In2ZrSe3 (space group P2_1/m, no. 11) by HSEsol -> calculated band gap 0.3 eV
ZrRu6P4 (space group P-6m2, no. 187) by r2SCAN -> volume 14 Å³/atom
Y2Cu2Sn (space group P4/mbm, no. 127) by r2SCAN -> bulk modulus 80 GPa
Al11Se16 (space group P-4m2) by r2SCAN -> formation energy -0.9 eV/atom
SrBiS2F (space group P4/nmm, no. 129) by HSE06 -> calculated least direct gap 1.22 eV; vs observed: optical gap 1.07 eV (at an unstated temperature, by optical absorption, on a powder)
Al2Ge2O7 (space group C2/c) by r2SCAN -> formation energy -2.5 eV/atom
CaFeF5 (space group P21/c) by r2SCAN -> bulk modulus 56 GPa
Sb2TeBr (space group R-3m, no. 166) by HSEsol -> formation energy -0.3 eV/atom
SnGe3 (space group P-4m2), (110) surface by r2SCAN -> surface energy 0.9 J/m2
Ba2O(SeO4) (space group C2/m, no. 12) by r²SCAN0 -> volume 19 Å³/atom
Pr3Mo2N6 (space group I4/mmm, no. 139), (102) facet by r2SCAN -> surface energy 1.3 J/m2
Y4P3 (space group R-3m, no. 166) by optB86b-vdW -> formation energy -1.5 eV/atom